Calculated properties

- Fe4Co6Mn5Ni [Fmmm]: GGA-PBE (remark: doubtful) formation energy 0.00 eV per atom
- TiCo [Pm-3m]: LDA computed band gap 0.00 eV; vs lab value: band gap 0 eV (a metal, no gap)
- zinc-blende mercury(II) telluride: LDA highest zone-centre vibration of the computed cell 152.2 cm⁻¹
- TaNbW2S8 [Pmm2], substitutional Mo on the W site (site 2 of 2), substituted fraction x = 1/4: rev-vdW-DF2 (remark: doubtful) density of states within about 0.4 eV of the Fermi level 0.421 states/eV per atom
- rhombohedral chromic chloride [R-3], sheet, layer count 2: RPBE ionization energy 6.56 eV
- copper tantalum selenide (Cu3TaSe4) [P-43m]: GGA-PBE computed band gap 1.60 eV; vs lab value: band gap 2.35 eV
- Ga4ScAlN6 [Cm]: GGA-PBE transverse speed of sound in a polycrystal 4.104 km/s, elastic Debye temperature 594.5 K
- InGaPSb [R3m], neutral Ga-site vacancy, 28-atom supercell, -0.75% in-plane biaxial strain, (0001)-oriented in the ordered crystal's frame, pure-element reservoirs: PBE+D3(BJ) (remark: doubtful: it includes the strain energy of another functional's geometry) formation energy 1.85 eV
- GaAlNAs [P3m1], Si substituting for Ga (4-fold site), 1 in 8: SevenNet-0 (machine-learned potential) substitution energy -0.01 eV
- PdNi5 [C2/m]: MEAM (force field) shear modulus (Hill average) 79.85 GPa, Young's modulus (Hill average) 209.8 GPa, Poisson's ratio (Hill average) 0.314, longitudinal speed of sound in a polycrystal 5.573 km/s, transverse speed of sound in a polycrystal 2.905 km/s, elastic Debye temperature 426.3 K
- tungsten dioxydifluoride (WO2F2), neutral O-site vacancy in a sheet, 20-atom simulation cell: GGA-PBEsol (remark: doubtful) work function 5.82 eV
- Na2PS3 [C2/m]: r²SCAN lattice constant a 6.749 Å, lattice constant b 11.21 Å, lattice constant c 7.527 Å; vs lab value: a = 6.736, b = 11.2, c = 7.531 Å (293 K, powder X-ray diffraction, on the paper's own axes)
- SiGe(0001) [P-6m2], film thickness: 19.4 Å, termination: H: GGA-PBE ionization energy 4.26 eV
- ScIn2N3 [Cc]: MACE-MPA-0 (machine-learned potential) volume 15.6 Å³ per atom
- HfVO4 [Pc]: SCAN magnetic moment 0.17 μB per atom
- perovskite sodium metaantimonate: PET-OMat-S (machine-learned potential) volume 11.8 Å³ per atom; vs lab value: volume 11.21 Å³/atom (diffraction)
- CaF2-type cobalt disilicide, neutral Si on the Co site, in the silicon-rich limit, using a cell of 24 atoms: r²SCAN (remark: doubtful: it includes the strain energy of another functional's geometry) formation energy 1.07 eV
- EuAgAs [P6_3/mmc], substitutional Sn on the As site, doped with 25% tin: GGA-PBE (remark: doubtful) density of states within about 0.4 eV of the Fermi level 0.940 states/eV per atom, spin polarisation near the Fermi level 88.07 %
- Mg [Fm-3m]: GGA-PBEsol volume 22.7 Å³ per atom; vs lab value: Mg (P63/mmc): volume 23.24 Å³/atom (diffraction)
- HfTi2N3 [P2/m], neutral Ti-site vacancy (site 1 of 3), supercell size: 24 atoms, reference: pure elements: SevenNet-l3i5 (machine-learned potential) formation energy 2.78 eV
- orthorhombic magnesium germanium nitride(010), slab thickness = 16.6 Å: GGA-PBE ionization energy 5.48 eV
- MgNiO2 [R-3m], neutral H at an interstitial site, supercell size: 28 atoms, reference: pure elements: revTPSS (remark: doubtful: it includes the strain energy of another functional's geometry) formation energy 2.17 eV
- TaNbCo6 [P-6m2], neutral Co-site vacancy (site 2 of 2), supercell size: 24 atoms, reference: pure elements: r²SCAN formation energy 1.87 eV
- wolframite indium orthoniobate: LDA formation energy -2.63 eV per atom
- CuPt-ordered InGaSb2(11-20), slab thickness = 9.1 Å: LDA (remark: doubtful: it includes the strain energy of another functional's geometry) surface energy 0.56 J/m²
- tungsten sulfide selenide (WSeS) [C2/m], neutral S on the Se site (site 1 of 2), supercell size: 24 atoms, reference: pure elements: rev-vdW-DF2 (remark: doubtful: it includes the strain energy of another functional's geometry) formation energy -0.64 eV
- Hf3ZrN2 [Amm2]: GGA-PBE density of states within about 0.4 eV of the Fermi level 0.441 states/eV per atom
- Cr2TiS4 [C2/m], (001) surface, 5.3 Å film: GGA-PBEsol work function 4.87 eV
- MgTa2O6 [P42/mnm], (001) surface, 18.4 Å film: r²SCAN computed smallest direct gap 3.195 eV; vs lab value: MgTa2O6 (P42/mnm): optical gap 4.28 eV (at an unstated temperature, from the absorption edge in transmission, on a single crystal)
- Ge2InSbTe5 [P3m1], neutral Sb-site vacancy, supercell size: 36 atoms, reference: pure elements: r2SCAN+rVV10 formation energy 0.07 eV
- Ga2SeS [P63mc], sheet, 2 layers: LDA (remark: doubtful) electron affinity 3.82 eV
- galena (lead monosulfide) [Fm-3m], (110) surface plane, slab thickness = 6.4 Å: PET-MAD-S 1.6 (machine-learned potential) surface energy 0.68 J/m²